Simulation summary

formula, symmetry, case, experimental value, method, remark, result
hexagonal ErNiSn, No. 186, compare: structure, ErNiSn (Pnma): volume 19.88 Å³/atom (diffraction), DFT (LDA), 4f levels left out, volume in the local-density approximation 18.87 Å^3/atom; E_f (LDA) -0.685 eV atom⁻¹
orthorhombic BaGe, No. 19, -, -, DFT (r2SCAN), -, magnetization M 0.00 μB/atom
Ta2Si2N5, P63/mmc, -, -, DFT (r2SCAN), -, rigidity modulus 85 GPa; elastic modulus (E) 206 GPa
monoclinic CuSc₃₁Se₃₂S₁₆ (101̄) surface, No. 12, -, -, DFT (r2SCAN), -, surface energy σ 0.49 J m-2